## monoclinic Ag2CO3 (space group P2_1/m), (001) surface, 4.9-Å-thick slab
DFT-PBEsol results
CBM depth below vacuum: 4.3 eV

## cubic AlSb (space group F-43m), (110) surface, 4.4-Å-thick slab
DFT-PBEsol results
CBM depth below vacuum: 3.8 eV
experimental value: electron affinity = 3.6 eV ((110) face, photoelectric threshold minus the band gap)

## trigonal H2NiO2 (space group P-3m1), two-dimensional (2D) nanosheet, 1 layer thick
r2SCAN+rVV10 results
CBM depth below vacuum: 1.1 eV

## cubic PtSnS (space group P2_13), (001) surface, 12.2-Å-thick slab
DFT-HSE06 results
CBM depth below vacuum: 4.4 eV

## trigonal ordered GaAs0.5Sb0.5 (space group P3m1), (11-20) surface, 4.2-Å-thick slab
revPBE+D3(BJ) results
CBM depth below vacuum: 3.5 eV

## ScAlN2 (space group R3m), (11-20) surface, 9.8 Å film
DFT-PBE results
CBM depth below vacuum: 2.3 eV

## monoclinic Li2MnO2F (space group Cc), (010) surface, 4.4-Å-thick slab
MS2 results
CBM depth below vacuum: 3.6 eV

## trigonal WSeTe (space group P-3m1), two-dimensional (2D) nanosheet, 1 layer thick
PBE+D3(BJ) results
remark: doubtful
CBM depth below vacuum: 3.8 eV

## orthorhombic ordered W0.5Mo0.5Se2 (space group Pmma), two-dimensional (2D) nanosheet, 3-layer stack
HSE06@PBE results
CBM depth below vacuum: 3.6 eV

## Si2GeSn (space group R3m), (11-20) surface, 6.1 Å film, hydrogen-capped
DFT-HSE06 results
CBM depth below vacuum: 3.0 eV

## trigonal Te (space group P3121), (0001) surface, 6.0 Å film
PBE+SOC results
CBM depth below vacuum: 5.4 eV
experimental value: Te (P3121): electron affinity = 4.44 eV (298 K)

## In3P2Sb (space group Imm2), (010) surface, 6.4 Å film
rSCAN results
CBM depth below vacuum: 4.5 eV

## LaZnSbO, (100)-oriented film, thickness: approx. 8 Å, indexing: ordered cell, substitution: As for outermost Sb
DFT-HSE06 results
CBM depth below vacuum: 1.7 eV

## zinc-blende InBi, (110) surface, 7.3-Å-thick slab
DFT-PBE results
CBM depth below vacuum: 4.1 eV

## SnGeN2 (space group Ima2), (010) surface, 11.7 Å film
DFT (LDA) results
CBM depth below vacuum: 4.1 eV

## wolframite-type ScTaO4 (space group P2/c), (001) surface, 7.7 Å film
DFT-PBEsol results
CBM depth below vacuum: 3.4 eV

## monoclinic ZrTiS2Se2 (space group Pm), two-dimensional (2D) nanosheet, 2-layer stack
DFT-r2SCAN results
remark: doubtful
CBM depth below vacuum: 5.6 eV

## CsKSnCl6 (space group F-43m), (110) surface, 3.7 Å film
WC results
CBM depth below vacuum: 4.1 eV

## Zn2SSe (space group P63mc), (10-10) surface, 6.8 Å film
DFT-PBE results
CBM depth below vacuum: 4.1 eV

## zinc-blende HgSe (space group F-43m), (110) surface, 17.4 Å film
DFT-r2SCAN results
CBM depth below vacuum: 5.2 eV

## trigonal In2NP (space group P3m1), (11-20) surface, 5.7-Å-thick slab
DFT-PBEsol results
CBM depth below vacuum: 4.6 eV

## wurtzite HgS (space group P6_3mc), (10-10) surface, 10.8-Å-thick slab
DFT-r2SCAN results
CBM depth below vacuum: 5.0 eV

## α-Li3Sb, (0001) surface, 12.5-Å-thick slab
PBE0@PBE results
CBM depth below vacuum: 1.8 eV
experimental value: Li3Sb (hexagonal, P63/mmc): electron affinity = 2.9 eV (n-type)

## hexagonal InGaSSe (space group P6_3mc), two-dimensional (2D) nanosheet, 1 layer thick
r2SCAN+D3(BJ) results
remark: doubtful
CBM depth below vacuum: 3.8 eV

## orthorhombic ordered Hf0.5Zr0.5O2 (space group Pmmn), (010) surface, 7.2-Å-thick slab
HSE06@PBE results
CBM depth below vacuum: 1.7 eV

## rhombohedral Ga3P3H2 (space group R3m), two-dimensional (2D) nanosheet, 2-layer stack
r2SCAN+rVV10 results
remark: doubtful
CBM depth below vacuum: 2.0 eV

## orthorhombic Sr3P4 (space group Fdd2), (010) surface, 8.6-Å-thick slab
DFT-PBEsol results
CBM depth below vacuum: 2.2 eV

## trigonal Ge2Sc2Se5 (space group P-3m1), two-dimensional (2D) nanosheet, 2-layer stack
r2SCAN+rVV10 results
CBM depth below vacuum: 4.9 eV

## hexagonal K3Sb, (0001) surface, 21.4-Å-thick slab
HSE06@PBE results
CBM depth below vacuum: 1.7 eV
experimental value: K3Sb (hexagonal, P63/mmc): electron affinity = 1.6 eV (n-type)

## trigonal SnPt3S8 (space group P-3m1), two-dimensional (2D) nanosheet, 2-layer stack
DFT (LDA) results
CBM depth below vacuum: 4.9 eV

## chalcopyrite AgGaS2, (110) surface, 8.0-Å-thick slab
PBE+D3(BJ) results
CBM depth below vacuum: 4.2 eV

## monoclinic WSTe (space group Cm), two-dimensional (2D) nanosheet, 1 layer thick
DFT (LDA) results
remark: doubtful
CBM depth below vacuum: 4.1 eV